DFT results

CsAgCl₂ (space group Pna2₁) / r2SCAN / formation energy per atom: -1.4 eV/atom
CdZnO₂ (space group P3m1) / HSE06 / formation energy per atom: -1.2 eV/atom
ZrTa₂Os₃Si₃ (space group Ima2) / PBE / formation energy per atom: -0.7 eV/atom
ScMnH₄ (space group P4/mmm), without spin polarization / r2SCAN / formation energy per atom: -0.3 eV/atom
La₃ScSb₂As₃ (space group P6₃/mcm) / r2SCAN / formation energy per atom: -1.4 eV/atom
cobalt(II) iodide (space group Pmc2₁) / r2SCAN+rVV10 / formation energy per atom: -0.2 eV/atom [measured: CoI2 (P-3m1): formation enthalpy = -88.7 kJ/mol (298 K)]
OsBe₂ (space group Pnma) / r2SCAN / formation energy per atom: -0.3 eV/atom
NaRh₆SiP₃ (space group P6̄m2) / r2SCAN / formation energy per atom: -0.8 eV/atom
Li₂Mn₃Si₂O₈ (space group P1) / PBE / formation energy per atom: -2.1 eV/atom
AlMoO₂(OH)₂ (space group Fdd2) / r2SCAN / formation energy per atom: -1.9 eV/atom
PuVO₄ (space group I4₁/amd) / r2SCAN+U / formation energy per atom: -3.1 eV/atom
Ca₃EuN₂H₂ (space group C2/m) / r2SCAN / formation energy per atom: -0.9 eV/atom
RbGaBr4 (space group I41/a) / r2SCAN+rVV10 / formation energy per atom: -1.3 eV/atom
CdZnPN3 (space group Cc) / HSEsol / formation energy per atom: -0.4 eV/atom
MgO₂H₂(O₂) (space group P2₁/c) / r2SCAN / formation energy per atom: -1.1 eV/atom
alpha-quartz SiO2 (space group P3121) / PBE / formation energy per atom: -2.8 eV/atom [measured: formation enthalpy = -910.9 kJ/mol, or -3.147 eV/atom (298 K, Kubaschewski thermochemical tables)]
HfTa₂V₆ (space group I4₁/amd) / PBE / formation energy per atom: -0.1 eV/atom
Ni2MnO3 (space group P-3m1) / r2SCAN+U / formation energy per atom: -1.5 eV/atom
Pb₃Ta₄O₁₃ (space group R3m) / r2SCAN+rVV10 / formation energy per atom: -2.7 eV/atom
Mn₃CrO₈ (space group P3̄m1) / r2SCAN+rVV10 / formation energy per atom: -2.0 eV/atom
CsPtTl (space group Pnma) / r2SCAN / formation energy per atom: -0.2 eV/atom
rhombohedral TmOF / r2SCAN / formation energy per atom: -4.3 eV/atom
K₂ZnTiO₄ (space group I4̄) / r2SCANh / formation energy per atom: -2.4 eV/atom
SnIr4Te7 (space group R3) / optB86b-vdW / formation energy per atom: -0.3 eV/atom
Hg₂ZnSe₂Cl₂ (space group I2₁2₁2₁) / PBE / formation energy per atom: -0.6 eV/atom
Heusler Au₂MnAl / PBE / formation energy per atom: -0.2 eV/atom
BaSO3 (space group P21/m) / HSE06 / formation energy per atom: -2.3 eV/atom [measured: formation enthalpy = -282.6 kcal/mol, or -2.451 eV/atom (298 K)]
RbLuW₂O₈ (space group R3̄) / HSE06 / formation energy per atom: -2.5 eV/atom
AlSiTe3 (space group R-3) / HSE06+D3 / formation energy per atom: -0.3 eV/atom
LiMn₂TaO₆ (space group R3) / r2SCAN / formation energy per atom: -2.5 eV/atom
silver chromium diselenide (space group R3̄m) / r2SCAN+rVV10 / formation energy per atom: -0.5 eV/atom
cesium strontium iodide (space group Cmcm) / PBE / formation energy per atom: -1.7 eV/atom